Computed values

When Mg2GeO4 (space group I-42d) is calculated with r2SCAN+D3(BJ)-ATM, the formation energy is -2.52 eV per atom.

When Cu2GeSe3 (space group Cc) is calculated with SCAN+rVV10 (remark: doubtful: it includes the strain energy of another functional's geometry), the formation energy is -0.25 eV per atom. As measured, it has a formation enthalpy of -170 kJ/mol (at 298 K, by electromotive force measurements).

We ran WC on LiC (space group Immm) and found that its formation energy is 0.11 eV per atom. As measured, it has a formation enthalpy of -59.5 kJ/mol for Li2C2 (orthorhombic, 298.15 K).

We ran BEEF-vdW on AgYGe (space group P63mc) and found that its formation energy is -0.57 eV per atom.